Simulation summary

| Formula | Symmetry | System | Method | Result | experiment |
|---|---|---|---|---|---|
| ZrTiO₄ (zirconium titanate) | #12 | - | LAK | computed widest gap near the Fermi level 3.350 eV; computed gap between filled and empty levels 3.350 eV | ZrTiO4 (alloy, Pbcn): band gap = 3.65 eV (diffuse reflectance at room temperature) |
| Mg3Cd | P63/mmc | (10-11) surface, 7.4 Å film | PBEsol | work function 3.79 eV | - |
| Li₄NF | #88 | neutral V_{F}, 24-atom supercell | PBEsol | mean outward shift of the defect site's first shell of neighbours 0.043 Å; largest shift of a host atom 0.046 Å | - |
| CsNiCl3-type cesium cadmium tribromide | - | (101̄0) slab, 13.2 Å thick layer | PET-MAD-S 1.6 (machine-learned potential) | surface energy 0.11 J/m² | - |